crystal, space group, case, experimental value, method, remark, result
monoclinic Zr3Ti6CN2, "C2/m, no. 12", +1.6% biaxial strain in the (001) plane, -, GGA-PBEsol, -, volume 15 Å³ per atom
trigonal Tb2O2S, "P-3m1, no. 164", -, "ordered moment = 8.36 μB (for Tb, 1.5 K)", r²SCAN, -, density of states within about 0.2 eV of the Fermi energy 2.510 states/eV per atom; near-E_F spin polarization -100 %; maximum spin magnetic moment on a single atom 5.911 Bohr magnetons
orthorhombic Sc4As3Te, "Cmmm, no. 65", -, -, r²SCAN, -, enthalpy of formation -1.6 eV atom⁻¹
hexagonal WMo3Se8, "P-6m2, no. 187", +0.75% uniaxial strain along [11-20], -, PET-OMAD-S+D3(BJ) (machine-learned potential), -, volume 19 Å³ per atom
trigonal CsZnGaF6, "P312, no. 149", -, -, SevenNet-l3i5 (machine-learned potential), -, "C44 10.72 GPa; Poisson's ratio (Voigt–Reuss–Hill average) 0.328; speed of sound (longitudinal, polycrystalline) 3.663 km s⁻¹; v_t (polycrystal) 1.854 km s⁻¹; Debye temperature from elastic constants 234.8 K"
tetragonal Ba2HfS4, "I4/mmm, no. 139", "-2.25% biaxial strain in the (001) plane, other dimensions held", -, r²SCAN, doubtful, static dielectric constant ε_0 26
monoclinic Hf2ZrS6, "Cm, no. 8", +1% uniaxial strain along [100], -, GGA-PBEsol, -, lowest ω_opt(Γ) (< 0 if imaginary) 58.23 cm^-1
Zr2N, P-31m, -, -, r2SCAN-L, -, density of states within about 0.2 eV of the Fermi energy 0.859 states/eV per atom
AgNO3, R-3c, -, AgNO3 (Pbca): volume = 12.97 Å³/atom (diffraction), r²SCAN, -, volume 13 Å³ per atom
rock-salt SnSe, "Fm-3m, no. 225", -3% uniaxial strain along [111], unstrained SnSe (Fm-3m): volume = 27.27 Å³/atom (diffraction), LDA, -, volume 25 Å³ per atom
CaPd2P4, I4/mmm, -, -, GGA-PBEsol, -, C44 9.78 GPa; Poisson's ratio (Voigt–Reuss–Hill average) 0.388
orthorhombic Y2GeO5, "Cmc21, no. 36", -, -, GGA-PBEsol, -, static dielectric constant ε_0 14
rhombohedral Be2Mg2Se3Te, "R3m, no. 160", -1% uniaxial strain along [1-100], -, r²SCAN, -, c-axis lattice parameter 40.38 angstrom; density ρ 3.883 g/cc; average nearest-neighbour interatomic distance 2.370 angstrom; shortest Te–neighbor distance in the first coordination shell 2.669 angstrom; first-shell Te bond distance (max.) 2.743 angstrom; ⟨ε_⊥⟩ 0.265 %
K2Li4LaAcAs4, C2/m, -, -, r²SCAN, -, enthalpy of formation -1.1 eV atom⁻¹
tetragonal Au2Cu2InSn, "I4mm, no. 107", -, -, MACE-MPA-0 (machine-learned potential), -, enthalpy of formation -0.1 eV atom⁻¹
monoclinic CsGaTe2, "C2, no. 5", -, -, GGA-PBEsol, -, enthalpy of formation -0.7 eV atom⁻¹
monoclinic Tl2AsPF8, "C2, no. 5", -, -, GGA-PBEsol, -, conduction-band effective mass 1.52 m0
Sn2Si2Ge, R3m, -2.4% uniaxial strain along [0001], -, HSE06, -, E_strained − E_unstrained 6.334 meV per atom; applied uniaxial stress (σ > 0 for tension) -3.198 GPa
tetragonal In4Sb3Se, "I-42m, no. 121", -, -, GGA-PBEsol, -, volume 34 Å³ per atom
tetragonal Be2SnSiP4, "I-4, no. 82", -, -, vdW-DF3-opt1, -, volume 18 Å³ per atom
tetragonal MgSeO4, "I-4, no. 82", -, -, PET-OMAD-S (machine-learned potential), -, lowest ω_opt(Γ) (< 0 if imaginary) 103.4 cm^-1
Nb2CuCS2, P3m1, -, -, GGA-PBEsol, without LO-TO splitting, maximum zone-center phonon frequency (no LO-TO splitting) 642 cm^-1
tetragonal Sn2PbSi5, "P-42m, no. 111", -, -, HISS, -, calculated energy gap 0.7 eV
rock-salt SnS, -, -, volume = 24.39 Å³/atom (diffraction), PET-MAD-S 1.6 (machine-learned potential), -, volume 25 Å³ per atom
rhombohedral FrRuCl6, "R-3, no. 148", -, -, r²SCAN, not the ground state, enthalpy of formation -1.1 eV atom⁻¹
tetragonal NbZrGe2As2, "P4mm, no. 99", on the lattice of HfZrGe2As2, -, MACE-MPA-0 (machine-learned potential), -, lowest ω_opt(Γ) (< 0 if imaginary) 98.42 cm^-1
HfNb3C2N2, P3m1, -, -, HSE06, -, calculated energy gap 0.0 eV
Na2Tl2Se5S, Cm, -, -, PET-MAD-S 1.6 (machine-learned potential), doubtful: it relaxed to a cell whose proportions differ from the given one's by over 8%, "shear modulus (VRH average) 9.59 GPa; aggregate Young's modulus Y (VRH) 24.49 GPa; highest Γ-point phonon frequency of the simulation cell 338.6 cm^-1; Poisson's ratio (Voigt–Reuss–Hill average) 0.276; speed of sound (longitudinal, polycrystalline) 2.478 km s⁻¹; v_t (polycrystal) 1.378 km s⁻¹"
monoclinic AlTlBiAsTe4, "P2/m, no. 10", -, -, LDA, -, volume 29 Å³ per atom
monoclinic Zr2Mo, "C2/m, no. 12", on the lattice of Ti2Mo, -, LDA (VWN), -, density of states within about 0.2 eV of the Fermi energy 1.155 states/eV per atom; mean carrier speed at the Fermi energy 4.429 10⁵ m/s
orthorhombic V2MoO8, "Cmm2, no. 35", -0.75% uniaxial strain along [010], unstrained V2MoO8 (Cmm2): volume = 13.18 Å³/atom (diffraction), r²SCAN, -, volume 13 Å³ per atom
Th2N2Se, P-3m1, -1% uniaxial strain along [1-100], -, AK13, -, average ε_∞ 7.143; long-wavelength index of refraction (isotropic average) 2.673